CdMnSe₂ (I-42d, no. 122) was studied in SevenNet-0 (machine-learned potential), where its volume equals 27.8 Å³ per atom. orthorhombic germanium(II) selenide (-4.5% axial strain along [001] at fixed cross-section) was studied in MS2 (remark: doubtful: the gap is so narrow that the bands may be inverted), where its hole mass (harmonic mean over directions) equals 0.244 m_e. ordered Ga₀.₅In₀.₅Sb (P3m1, no. 156) was studied in PBE+D3(BJ), where its formation energy equals -0.06 eV per atom. TaSiC₂ (P3m1, no. 156) was studied in PBE, where its density equals 7.825 g/cm³, its mean distance to the nearest neighbour equals 1.974 Å, its lattice constant a equals 3.224 Å, its lattice constant c equals 16.48 Å and its mean distance from the Ta site to its 4 nearest neighbours equals 2.074 Å. Within PBEsol, ZnCoTe2 (Pmmm) (on the lattice of ZnMnTe2) is found to have a largest spin moment on one atom of 1.677 μB. BaSnZr₂O₆ (P4/mmm, no. 123) (in the PbSnZr₂O₆ lattice) was studied in HSE06@PBE, where its calculated smallest direct gap equals 4.295 eV. Within PBEsol, MnCo₃ (P4/mmm, no. 123) ((001) in-plane biaxial strain of -1%) is found to have a strain normal to the (001) plane of 1.379 %. Li₃TaNb₂O₉ (Cm, no. 8) was studied in PBEsol, where its calculated smallest direct gap equals 3.048 eV. Mn₃Fe₃Ga₂ (C2/m, no. 12) ((010) in-plane biaxial strain of +1.6%) was studied in PET-OMat-S (machine-learned potential), where its energy relative to the unstrained cell equals 2.362 meV/atom and its mean in-plane stress, positive in tension equals 1.841 GPa. Ba₂NF (P-3m1, no. 164) ((0001) in-plane biaxial strain of +3%) was studied in PBEsol, where its hole mass (harmonic mean over directions) equals 2.243 m_e and its mean in-plane stress, positive in tension equals 3.499 GPa. CoPdSi₂ (P2₁, no. 4) was studied in MACE-MPA-0 (machine-learned potential), where its volume equals 12.4 Å³ per atom. Cs2PtC2 (P-3m1) was studied in PBE, where its calculated smallest direct gap equals 1.282 eV. Within PBE, Dy₂IrNi (Fm-3m, no. 225) is found to have a density of states within about 0.2 eV of the Fermi level of 6.705 states/eV per atom, a mean Fermi velocity of 0.575 10⁵ m/s, a spin polarisation near the Fermi level of -93.10 % and a largest spin moment on one atom of 4.796 μB. NbP (I41md) (-3% biaxial strain in the (001) plane) was studied in PBE, where its energy relative to the unstrained cell equals 34.26 meV/atom and its mean in-plane stress, positive in tension equals -11.44 GPa. CdZn₃SSe₃ (R3m, no. 160) (+1% [1-100] uniaxial strain) was studied in r²SCAN, where its mean electron effective mass equals 0.13 electron masses. Within PBE, CrFeHfSn₂ (P2₁/c, no. 14) is found to have a largest spin moment on one atom of 2.640 μB. Within WC, tetrataenite (NiFe) (-0.75% [001] uniaxial strain) is found to have a net magnetic moment of 1.63 μB per atom. In the lab, unstrained Fe0.5Ni0.5 (alloy, Fm-3m) shows a saturation moment per atom of 1.65 μB (magnetisation). Within PET-OMat-S+D3(BJ) (machine-learned potential), Cd₃ZnS₃Se (R3m, no. 160) ((10-10) in-plane biaxial strain of +0.8%) is found to have a volume of 24.6 Å³ per atom. Within MACE-MPA-0 (machine-learned potential), CdMnO₂ (R-3m, no. 166) ((0001) in-plane biaxial strain of +1.5%) (remark: not the ground state) is found to have a volume of 12.8 Å³ per atom. Within PBE, indium mononitride (InN) is found to have a lowest optical phonon at the zone centre (negative if imaginary) of 83.31 cm⁻¹. Ta₂Nb₂CN₃ (Cm, no. 8) (+3% [100] uniaxial strain) was studied in PET-MAD-S 1.6 (machine-learned potential), where its energy relative to the unstrained cell equals 7.708 meV/atom and its uniaxial stress, positive in tension equals 7.466 GPa. ordered Ta₀.₅Nb₀.₅N (Cm, no. 8) was studied in PBE, where its volume equals 10.8 Å³ per atom. Within SevenNet-l3i5 (machine-learned potential), Ba₂FeTeO₆ (Fm-3m, no. 225) is found to have a volume of 14.3 Å³ per atom. alpha-trisilicon tetranitride (P31c, no. 159) ((11-20) in-plane biaxial strain of -0.5%) was studied in PBEsol, where its mean electron effective mass equals 0.68 electron masses. In experiments on Si3N4 (amorphous), the electron mass is 0.5 m_e (film, approximate value).